Calculated properties

HSE06 hybrid DFT predicts that K2BiIO6 (Fm-3m) has a volume of 14.6 Å³/atom.
HSE06 hybrid DFT gives Mg2Hg2STe3 (Pmm2) a lowest optical phonon at the zone centre (negative if imaginary) of 18.42 cm⁻¹.
r2SCAN meta-GGA gives YInO3 (Pnma) (+1.6% biaxial strain in the (010) plane) a volume of 13.1 Å³/atom. Experimentally, unstrained YInO3 (P63cm) has a volume of 13.86 Å³/atom (diffraction).
PET-OMAD-S (machine-learned potential) gives WRuRhPt (Pmmm) (remark: without LO-TO splitting) a top optical phonon of 206 cm-1.
r2SCAN meta-GGA predicts that ZrV2C2 (Immm) (on the lattice of ZrTa2C2) has a calculated band gap of 0.00 eV.
DFT (PBEsol) predicts that CdHgZn6S8 (P3m1) has a lowest optical phonon at the zone centre (negative if imaginary) of 20.44 cm⁻¹.
HSE06 hybrid DFT gives W4GeSi7 (P4mm) an energy of formation of -0.31 eV/atom.
HISS predicts that BaSrAgBi (F-43m) has a calculated band gap of 0.28 eV.
DFT (PBEsol) predicts that Ga2PN (P4/mmm) (remark: without LO-TO splitting) has a top optical phonon of 389 cm-1.
PET-OMat-S (machine-learned potential) gives NaCa4B3N6 (Im-3m) a shear modulus (Hill average) of 47.68 GPa, a Young's modulus (Hill average) of 119.1 GPa, an elastic constant C11 of 189.0 GPa, an elastic constant C12 of 23.83 GPa, an elastic constant C44 of 32.45 GPa and a Poisson's ratio (Hill average) of 0.248.
HSE06 hybrid DFT predicts that VAg2 (Cmcm) (remark: not the ground state; doubtful: the cell isn't fully relaxed) has a volume of 17.7 Å³/atom.
optB88-vdW gives Ba2CdH6 (Fm-3m) a lowest optical phonon at the zone centre (negative if imaginary) of 97.44 cm⁻¹.
DFT (PBEsol) predicts that Cs2Na2Mg4SbAs3 (I4mm) has a lowest optical phonon at the zone centre (negative if imaginary) of 52.11 cm⁻¹.
HSE06 hybrid DFT predicts that BaAg3Pb (I4mm) has a volume of 27.6 Å³/atom.
PET-OMAD-S (machine-learned potential) predicts that MgLaCuP2 (P3m1) has an energy of formation of -0.92 eV/atom.
PBEsol+DMFT predicts that Ru2CdAl3 (Cmmm) has a calculated band gap of 0.00 eV.
SCAN gives Zr2MoRh (P4/mmm) (lattice fixed to that of Zr2MoAg) a calculated band gap of 0.00 eV.
PET-OMat-S (machine-learned potential) gives Sc3Zr3Ru3Cu2Pt (Imm2) a shear modulus (Hill average) of 46.23 GPa, a Young's modulus (Hill average) of 124.7 GPa, a highest zone-centre vibration of the computed cell of 261.3 cm⁻¹, an energy of mixing from ScZrRuPt and ScZrRuCu in the F-43m structure of -4.606 meV/atom, a Poisson's ratio (Hill average) of 0.349 and a longitudinal speed of sound in a polycrystal of 4.914 km/s.
DFT-LDA gives MoAlSi (P3212) (lattice fixed to that of TaAlSi) a density of states within about 0.2 eV of the Fermi level of 0.592 states/eV per atom.
r2SCAN meta-GGA gives MnS (I-4m2) a net moment of 0.00 μB/atom.
vdW-DF-cx gives NaLiSe (P4/nmm) a bulk modulus of 30 GPa.
DFT-LDA predicts that Hf2Si3C4Ge (R3m) (at 6 gigapascals) has a density of states within about 0.2 eV of the Fermi level of 0.297 states/eV per atom.
SevenNet-0 (machine-learned potential) gives Mn2PtGe (P4/mmm) a lowest optical phonon at the zone centre (negative if imaginary) of -72.38 cm⁻¹.
DFT (PBEsol) gives Cr2Mn3Al (P4/mmm) a lowest optical phonon at the zone centre (negative if imaginary) of 96.03 cm⁻¹.